DFT results

compound; symmetry; theory; result; observed
C14 Laves phase ScTc2; -; isotropic Eliashberg theory in PBEsol; isotropic Eliashberg T_c 18.9 K; superconducting temperature 10.9 K
tetragonal barium hydride iodide (BaHI); P4/nmm; HSE06; calculated band gap 3.58 eV; -
Na3AsS3; P213; r2SCAN+rVV10; "density ρ 2.63 g cm⁻³; E_compound − E_competing phases -56 meV atom⁻¹; cohesive energy 3.26 eV/atom"; density 2.47 g/cm³
monoclinic Ba2 Cs2 Sn1 Te1; P2_1/m; r²SCAN; enthalpy of formation -0.95 eV/atom; -
α-tin tungstate; -; r2SCAN+rVV10; net magnetic moment μ 0.00 μB/atom; -
Au2InPb2Bi; P-4m2; r²SCAN; enthalpy of formation -0.08 eV/atom; -
orthorhombic Au1 Sr1; Cmcm; r²SCAN; "density ρ 8.02 g cm⁻³; electronic density of states at the Fermi level N(E_F) 0.63 per eV per atom"; -
hexagonal Pb1 Sr2; P6_3/mmc; r²SCAN; "density ρ 5.69 g cm⁻³; E_compound − E_competing phases 43 meV atom⁻¹; cohesive energy 2.81 eV/atom; electronic density of states at the Fermi level N(E_F) 0.08 per eV per atom"; -